Cd3Au2Sc2 (#166), -2.4% biaxial strain in the (0001) plane by r²SCAN -> lattice constant a 4.697 Å, lattice constant c 22.03 Å, density 9.720 g/cm³, mean distance to the nearest neighbour 2.782 Å, shortest distance from Cd to its first shell of neighbours 2.789 Å, longest distance from Cd to its first shell of neighbours 3.195 Å
K2CN2 (C2/m) by HSE -> lattice constant a 5.793 Å, lattice constant b 5.734 Å, lattice constant c 5.828 Å, density 2.148 g/cm³, mean distance to the nearest neighbour 1.853 Å, β of the conventional cell 109.2 °; vs experiment: a = 5.788, b = 5.703, c = 5.786 Å (powder X-ray diffraction, on the paper's own axes)
ordered MnSi0.5Ge0.5 (#4) by GGA-PBEsol -> lattice constant a 4.555 Å, lattice constant b 4.554 Å, lattice constant c 4.558 Å, density 7.397 g/cm³, mean distance to the nearest neighbour 2.304 Å, β of the conventional cell 90.69 °
V4Mo (R-3m) by r²SCAN -> lattice constant a 4.255 Å, lattice constant c 13.10 Å, density 7.269 g/cm³, mean distance to the nearest neighbour 2.580 Å